Computed values

| Crystal | Symmetry | Case | Method | Remark | Result | observed |
|---|---|---|---|---|---|---|
| triclinic ordered Cd₀.₅Zn₀.₅Te | No. 1 | Cu_Zn (site 1 of 3), site fraction 1/6 | r2SCAN meta-GGA | - | lattice constant a 4.415 Å; lattice constant b 7.362 Å; lattice constant c 11.80 Å; mean distance from the doped site to its 4 nearest neighbours 2.588 Å; change in volume per atom -1.276 % | - |
| hexagonal ZnRbP | No. 187 | - | HSE06 hybrid DFT | - | lattice constant a 4.108 Å; lattice constant c 5.460 Å; density 3.784 g/cm³; mean distance to the nearest neighbour 2.787 Å; shortest distance between two atoms 2.372 Å | - |
| monoclinic LaSbP₂ | No. 8 | Ba_La, Ba doping level: 25% | r2SCAN meta-GGA | - | lattice constant a 11.59 Å; lattice constant b 3.980 Å; lattice constant c 4.468 Å; mean distance from the doped site to its 9 nearest neighbours 3.307 Å; change in volume per atom 3.966 % | - |
| trigonal Tl₂PdF₆ | No. 164 | Pb_Tl, site fraction 1/6 | HSE06 hybrid DFT | - | lattice constant a 5.970 Å; change in volume per atom 1.306 % | - |
| monoclinic Sc₄PSe₂S | No. 10 | - | r2SCAN meta-GGA | - | lattice constant a 6.536 Å; lattice constant b 3.771 Å; lattice constant c 6.640 Å | - |
| tetragonal ordered Mg₀.₂₅Zn₀.₇₅S | No. 121 | In_Mg, site fraction 1/4 | r2SCAN meta-GGA | - | lattice constant a 5.493 Å; lattice constant c 10.97 Å; mean distance from the doped site to its 4 nearest neighbours 2.615 Å; change in volume per atom 2.038 % | - |
| cubic ZrNH | No. 216 | - | r2SCAN meta-GGA | - | lattice constant a 5.006 Å | - |
| rhombohedral InRh₃Mg₃ | No. 166 | Co_Rh, Co doping level: 8.33% | r2SCAN meta-GGA | - | lattice constant a 8.786 Å; lattice constant c 5.354 Å; mean distance from the doped site to its 8 nearest neighbours 2.669 Å; change in volume per atom -0.669 % | - |
| trigonal AlAu₆La₂ | No. 164 | - | r2SCAN meta-GGA | - | lattice constant a 6.360 Å; lattice constant c 5.569 Å | - |
| hexagonal ZnTe (zinc telluride) | No. 181 | Nb_Zn, site fraction 1/12 | r2SCAN meta-GGA | - | lattice constant a 4.266 Å; lattice constant c 9.830 Å; mean distance from the doped site to its 4 nearest neighbours 2.907 Å; change in volume per atom 0.165 % | - |
| trigonal SnZn₈Mg₃ | No. 156 | - | r2SCAN meta-GGA | - | lattice constant a 5.168 Å; lattice constant c 8.654 Å | - |
| monoclinic BiMoTi₄ | No. 12 | Pb_Bi, site fraction 1/6 | r2SCAN meta-GGA | - | lattice constant a 10.23 Å; lattice constant b 3.449 Å; lattice constant c 6.360 Å; mean distance from the doped site to its 14 nearest neighbours 3.074 Å; change in volume per atom -0.162 % | - |
| monoclinic PtZr₂Si₂ | No. 12 | Hf_Zr, site fraction 1/14 | r2SCAN meta-GGA | - | lattice constant a 6.592 Å; lattice constant b 8.256 Å; lattice constant c 3.794 Å; mean distance from the doped site to its 15 nearest neighbours 3.087 Å; change in volume per atom -0.204 % | - |
| rhombohedral ZnMgCu₇Ca₃ | No. 166 | - | r2SCAN meta-GGA | - | lattice constant a 5.291 Å; lattice constant c 50.22 Å; density 5.359 g/cm³; mean distance to the nearest neighbour 2.670 Å; mean distance from Mg to its 12 nearest neighbours 2.862 Å | - |
| monoclinic GaCdCuS₃ | No. 8 | - | HSE06 hybrid DFT | - | lattice constant a 12.92 Å; lattice constant b 3.866 Å; lattice constant c 5.577 Å; density 4.511 g/cm³; mean distance to the nearest neighbour 2.324 Å; β of the conventional cell 115.4 ° | - |
| Li2CaHfF8 | I-4 | - | HSE06 hybrid DFT | - | lattice constant a 5.116 Å; lattice constant c 10.55 Å | a = 5.106, c = 10.525 Å (diffraction) |
| monoclinic Ag₂Mg₃Sr₂ | No. 12 | Au_Mg (next to 4 Ag and 2 Mg), site fraction 1/12 | r2SCAN meta-GGA | - | lattice constant a 11.36 Å; lattice constant b 4.614 Å; lattice constant c 7.992 Å; mean distance from the doped site to its 6 nearest neighbours 2.931 Å; change in volume per atom -1.793 % | - |
| tetragonal Pd₂MnNb | No. 123 | vanadium-on-Nb substitution, site fraction 1/8 | r2SCAN meta-GGA | doubtful | lattice constant a 3.918 Å; lattice constant c 3.941 Å; mean distance from the doped site to its 12 nearest neighbours 2.757 Å; change in volume per atom -0.481 % | - |
| Ba2V2O7 | C2/m | K substituting for Ba, 1 in 6 | r2SCAN meta-GGA | - | lattice constant a 8.035 Å; lattice constant b 10.03 Å; lattice constant c 5.054 Å; mean distance from the doped site to its 6 nearest neighbours 2.717 Å; change in volume per atom -0.458 % | - |
| AgNCO | P21/m | H substituting for O, 1 in 8 | r2SCAN+D3(BJ) | - | lattice constant a 3.254 Å; lattice constant b 6.222 Å; lattice constant c 5.602 Å; mean distance from the doped site to its nearest neighbour 1.066 Å; change in volume per atom -0.111 % | - |
| ScRh2Si | I4/mmm | - | r2SCAN meta-GGA | - | lattice constant a 4.148 Å; lattice constant c 6.658 Å; density 8.085 g/cm³; mean distance to the nearest neighbour 2.659 Å; shortest distance between two atoms 2.659 Å | - |
| tetragonal NbF₄ (niobium tetrafluoride) | No. 139 | - | r2SCAN+D3(BJ) | - | lattice constant a 4.074 Å; lattice constant c 7.912 Å; density 4.271 g/cm³; mean distance to the nearest neighbour 1.939 Å; mean spacing of the layers 3.956 Å | a = 4.08, c = 8.16 Å (tetragonal SnF4 type, X-ray diffraction), density 4.13 g/cm³ (powder, calculated from measured cell, X-ray diffraction) |
| orthorhombic ordered In₀.₇₅Ga₀.₂₅As | No. 25 | Si_In (site 2 of 2), site fraction 1/12 | r2SCAN meta-GGA | - | lattice constant a 4.218 Å; lattice constant b 8.458 Å; lattice constant c 5.990 Å; mean distance from the doped site to its 4 nearest neighbours 2.428 Å; change in volume per atom -0.933 % | - |
| tetragonal AlV₈ | No. 139 | - | r2SCAN meta-GGA | - | lattice constant a 8.959 Å; lattice constant c 3.042 Å; density 5.910 g/cm³; mean distance to the nearest neighbour 2.545 Å; shortest distance between two atoms 2.481 Å | - |